Simulation summary

compound; symmetry; case; method; remark; result; experimental value
bcc potassium; -; uniaxial strain ∥ [110]: +1%; GGA-PBEsol; -; "electron-phonon coupling constant λ 0.124; 300 K electron mean free path 37.89 nm"; unstrained K (Im-3m): electron–phonon coupling constant 0.13 (recommended thermodynamic lambda)
Nb; Im-3m; -; GGA-PBEsol; doubtful; electron-phonon coupling constant λ 1.386; electron–phonon coupling constant 1.16 (femtosecond pump-probe reflectivity)
fluorite-type PtGa2; Fm-3m; at 6 GPa; r²SCAN; -; "electron-phonon coupling constant λ 0.706; 300 K electron mean free path 8.075 nm"; -
L12 Rh3Ti; -; -; GGA-PBEsol; -; "electron-phonon coupling constant λ 0.390; 300 K electron mean free path 7.183 nm"; -
Cu; Fm-3m; -; GGA-PBEsol; -; "electron-phonon coupling constant λ 0.118; 300 K electron mean free path 40.32 nm"; electron–phonon coupling constant 0.13 (tunnelling)
fluorite-type niobium dihydride; -; -; r²SCAN; -; "electron-phonon coupling constant λ 0.456; 300 K electron mean free path 6.667 nm"; -
C15 Mo2Zr; Fd-3m; at 10 GPa; GGA-PBEsol; -; "electron-phonon coupling constant λ 0.292; 300 K electron mean free path 9.930 nm"; -
ordered Mo0.5W0.5C; Pmm2; periodic 1/1 multilayer; r²SCAN; -; "electron-phonon coupling constant λ 0.173; 300 K electron mean free path 22.16 nm"; -
famatinite Cu3S4Sb; -; applied [110]–[001] shear of +2.25%; GGA-PBEsol; doubtful; "electron-phonon coupling constant λ 0.264; 300 K electron mean free path 6.507 nm"; -
body-centered cubic sodium; -; at 8 GPa; r²SCAN; -; "electron-phonon coupling constant λ 0.107; 300 K electron mean free path 50.09 nm"; Na (Im-3m) at ambient pressure: electron–phonon coupling constant 0.16 (empirical, from tunnelling, Tc and specific heat)
rock-salt TiN; Fm-3m; at 6 GPa; r²SCAN; -; "electron-phonon coupling constant λ 0.721; 300 K electron mean free path 4.063 nm"; -
B1 yttrium arsenide; -; -; r²SCAN; doubtful; "electron-phonon coupling constant λ 0.086; 300 K electron mean free path 31.92 nm"; -
face-centered cubic palladium; -; -; r²SCAN; -; "electron-phonon coupling constant λ 0.393; 300 K electron mean free path 7.832 nm"; -
B2 RuZr; Pm-3m; -; GGA-PBEsol; -; "electron-phonon coupling constant λ 0.171; 300 K electron mean free path 31.60 nm"; -
NbW; Pm-3m; -; GGA-PBEsol; -; "electron-phonon coupling constant λ 0.258; 300 K electron mean free path 17.57 nm"; -
CsCl-type RhY; -; -; GGA-PBEsol; doubtful; electron-phonon coupling constant λ 0.116; -
AgAl3; Cmmm; -; GGA-PBEsol; -; "electron-phonon coupling constant λ 0.457; 300 K electron mean free path 13.05 nm"; -
CuPt7; Fm-3m; -; GGA-PBEsol; doubtful; electron-phonon coupling constant λ 0.426; -
C15 YIr2; Fd-3m; -; r²SCAN; -; "electron-phonon coupling constant λ 0.341; 300 K electron mean free path 3.829 nm"; -
W; Im-3m; -; GGA-PBEsol; -; "electron-phonon coupling constant λ 0.299; 300 K electron mean free path 17.12 nm"; electron–phonon coupling constant 0.28 (bulk value)
B2 MgY; -; -; r²SCAN; -; "electron-phonon coupling constant λ 0.388; 300 K electron mean free path 4.067 nm"; -
rock-salt nickel hydride; -; -; GGA-PBEsol; -; "electron-phonon coupling constant λ 0.196; 300 K electron mean free path 17.79 nm"; -
SrPt2; Fd-3m; -; r²SCAN; -; "electron-phonon coupling constant λ 0.532; 300 K electron mean free path 5.855 nm"; -
rock-salt ScSb; Fm-3m; -; r²SCAN; -; "electron-phonon coupling constant λ 0.093; 300 K electron mean free path 31.12 nm"; -
Au2Ba; P6/mmm; -1% isotropic strain within the (10-10) plane; GGA-PBEsol; -; "electron-phonon coupling constant λ 0.311; 300 K electron mean free path 12.47 nm"; -
C15 LaMg2; Fd-3m; -; GGA-PBEsol; -; "electron-phonon coupling constant λ 0.705; 300 K electron mean free path 2.731 nm"; -
blue gold (AuIn2); -; uniaxial strain ∥ [110]: +2%; r²SCAN; -; "electron-phonon coupling constant λ 0.419; 300 K electron mean free path 14.78 nm"; -
Ga2Li3; R-3m; applied [0001]–[11-20] shear of +5.4%; r²SCAN; -; "electron-phonon coupling constant λ 0.374; 300 K electron mean free path 12.61 nm"; -
B2 GaNi; Pm-3m; -; r²SCAN; -; "electron-phonon coupling constant λ 0.475; 300 K electron mean free path 9.171 nm"; -
rock-salt tin arsenide; -; at 1.5 GPa; GGA-PBEsol; doubtful; electron-phonon coupling constant λ 0.428; SnAs (Fm-3m) at ambient pressure: electron–phonon coupling constant 0.66 (single crystal, by McMillan's formula, inverted McMillan equation from Tc and calorimetric Debye temperature)
fluorite-type PtSn2; -; -; GGA-PBEsol; doubtful; electron-phonon coupling constant λ 0.340; -
C15 Al2Sc; Fd-3m; -; r²SCAN; -; "electron-phonon coupling constant λ 0.257; 300 K electron mean free path 9.502 nm"; -